DFT results

Within PBE0, In3GaP3Sb (space group R3m, No. 160) (uniaxially strained by -3% along [1-100]) is found to have a volume per atom of 26 Å³/atom.
Ga4NAs2P (space group R3m, No. 160) was studied in DFT-HSE06, where its volume per atom equals 19 Å³/atom.
Pb2ZnSnS4 (space group Pmm2, No. 25) was studied in DFT-PBEsol, where its volume per atom equals 23 Å³/atom.
Within DFT-PBEsol, K2NaLiSSe (space group Pmm2, No. 25) (+1% equibiaxial strain in (100)) is found to have a volume per atom of 25 Å³/atom.
Within GAM, Ba4MgTe5 (space group R-3m, No. 166) is found to have a volume per atom of 43 Å³/atom.
FrCsAt2 (space group P4/mmm, No. 123) (+1.6% equibiaxial strain in (001)) was studied in DFT-PBEsol, where its volume per atom equals 51 Å³/atom.
TiSnS3Se (space group C2/m, No. 12) was studied in PET-OMAD-S (machine-learned potential), where its volume per atom equals 22 Å³/atom.
Within DFT-r2SCAN, Ag2ZnGeSeTe3 (space group Cm, No. 8) is found to have a volume per atom of 29 Å³/atom.
Within PBEsol0+SOC, Cd2Si2PSb3 (space group C2, No. 5) is found to have a volume per atom of 27 Å³/atom.
MoOBr4 (space group P1, No. 1) was studied in rVV10, where its volume per atom equals 26 Å³/atom.
Within N12, TaNi2Si2 (space group I4/mmm) is found to have a volume per atom of 13 Å³/atom.
Within r2SCAN+SOC, YAu2Mg2 (space group I4/mmm, No. 139) is found to have a volume per atom of 21 Å³/atom.
Within MACE-MPA-0 (machine-learned potential), ScAl2N3 (space group P-6m2, No. 187) (uniaxially strained by -1.5% along [1-100]) is found to have a volume per atom of 11 Å³/atom.
SrAg2GaGe (space group I4mm) was studied in DFT-HSE06, where its volume per atom equals 22 Å³/atom.
sodium ozonide (space group P21, No. 4) was studied in DFT-PBEsol, where its volume per atom equals 13 Å³/atom. Experimentally, NaO3 (Imm2) has a volume of 13.33 Å³/atom (diffraction).
Pb2SSe (space group I41/amd, No. 141) (P = 1 GPa) was studied in DFT-r2SCAN, where its volume per atom equals 28 Å³/atom.
Within PET-OMat-S (machine-learned potential), SnPbGe2Si8 (space group P1, No. 1) (+1.2% equibiaxial strain in (010)) is found to have a volume per atom of 24 Å³/atom.
Within DFT-r2SCAN, barium triselenide (space group Cmcm, No. 63) is found to have a volume per atom of 34 Å³/atom. When BaSe3 (P-421m) is measured, the volume is 28.15 Å³/atom (diffraction).
Within rMS-RPBEl, TiMo3CN3 (space group Pm-3m, No. 221) is found to have a volume per atom of 10 Å³/atom.
WN2 (space group Fd-3m) (+2.4% biaxial strain in the (001) plane) was studied in DFT-PBEsol, where its volume per atom equals 26 Å³/atom. Experimentally, unstrained WN2 (R-3m) has a volume of 13.18 Å³/atom (diffraction).
Within DFT-r2SCAN, Mg2CdO3 (space group Immm) is found to have a volume per atom of 12 Å³/atom.
MnPd2In (space group Fm-3m) (at 10 GPa) was studied in DFT-r2SCAN, where its volume per atom equals 15 Å³/atom.
rock-salt tantalum carbide was studied in DFT-r2SCAN, where its volume per atom equals 11 Å³/atom. As measured, TaC (Fm-3m) has a volume of 11.04 Å³/atom (diffraction).
antiperovskite Sr3NSb was studied in PET-OMAD-S (machine-learned potential), where its volume per atom equals 27 Å³/atom.
rutile hafnium oxide (space group P42/mnm, No. 136) (P = 2.5 GPa) was studied in BLYP, where its volume per atom equals 13 Å³/atom. Measurements on HfO2 (P21/c) at ambient pressure find a volume of 11.53 Å³/atom (diffraction).
Within HISS, AgCuHgGeSe4 (space group I-4, No. 82) (+1% equibiaxial strain in (100)) is found to have a volume per atom of 25 Å³/atom.
Within DFT-r2SCAN, Hf4GaSi (space group I422, No. 97) is found to have a volume per atom of 19 Å³/atom.
Sc2Mn2Ni3Rh (space group Fmmm, No. 69) was studied in DFT-HSE06 (remark: doubtful: the cell isn't fully relaxed), where its volume per atom equals 15 Å³/atom.
2H-tungsten diselenide (uniaxially strained by -3% along [11-20]) was studied in GFN1-xTB (tight binding), where its volume per atom equals 18 Å³/atom. As measured, unstrained WSe2 (P63/mmc) has a volume of 20.15 Å³/atom (diffraction).
LaIrGaN (space group P4/nmm, No. 129) was studied in r2SCAN+SOC, where its volume per atom equals 17 Å³/atom.
In2ZrF6 (space group C2/m) (+1% uniaxial strain along [100]) was studied in DFT-PBEsol, where its volume per atom equals 19 Å³/atom.
Within DFT-r2SCAN, LiSc2NbO6 (space group R3, No. 146) (+3% equibiaxial strain in (0001)) is found to have a volume per atom of 12 Å³/atom.